Computed values

| formula | symmetry | system | expt. | method | remark | result |
|---|---|---|---|---|---|---|
| orthorhombic CsRbLi4BiSb | Pmm2, no. 25 | pressure: 8 GPa | - | PBEsol+D3 | - | volume 22 Å³ per atom |
| rhombohedral ordered Cd0.8Hg0.2S0.2Se0.8 | R3m, no. 160 | - | - | r²SCAN+SOC | - | mean electron mass 0.06 electron masses |
| tetragonal YAgCu | I4mm, no. 107 | - | - | optB88-vdW | - | volume 19 Å³ per atom |
| rhombohedral ordered MgS0.25Se0.5Te0.25 | R3m, no. 160 | - | - | DFT (r2SCAN) | - | volume 27 Å³ per atom |
| BaSrSi | F-43m | - | - | DFT (PBEsol) | without LO-TO splitting | top optical phonon 173 cm⁻¹ |
| orthorhombic Sr2Y2AgAuSe2Te4 | Amm2, no. 38 | - | - | DFT (r2SCAN) | - | hole mass (harmonic mean over directions) 0.324 m_e; highest zone-centre vibration of the computed cell 171.4 cm⁻¹; energy of mixing from SrYAuSeTe2 and SrYAgSeTe2 in the Cmcm structure -0.529 meV/atom |
| trigonal AlSnO3 | P-31m, no. 162 | - | - | vdW-DF-cx | - | calculated smallest direct gap 2.057 eV |
| monoclinic BaAs2 | C2/c, no. 15 | - | - | PET-MAD-S 1.6 (machine-learned potential) | doubtful: it relaxed to a cell whose proportions differ from the given one's by over 8% | energy of formation -0.9 eV per atom |
| chalcopyrite CdSnP2 | - | - | a = 5.9, c = 11.513 Å (X-ray diffraction), density = 4.853 g/cm³ (chalcopyrite, X-ray) | hybrid DFT (HSE06) | - | lattice constant a 5.933 Å; lattice constant c 11.59 Å; density 4.772 g/cm³; mean distance to the nearest neighbour 2.534 Å; shortest distance from Cd to its first shell of neighbours 2.581 Å; longest distance from Cd to its first shell of neighbours 2.581 Å |
| tetragonal Cu2ZnSnS4 | I-42m, no. 121 | +1.5% uniaxial strain parallel to [100] | - | r²SCAN0 | - | calculated smallest direct gap 1.984 eV |
| orthorhombic PSF3 | Pmn21, no. 31 | - | - | r²SCAN+D3(BJ) | - | lowest optical phonon at the zone centre (negative if imaginary) 45.10 cm⁻¹ |
| rhombohedral LaYGeSe | R3m, no. 160 | - | - | PET-MAD-S 1.6 (machine-learned potential) | - | energy of formation -1.7 eV per atom |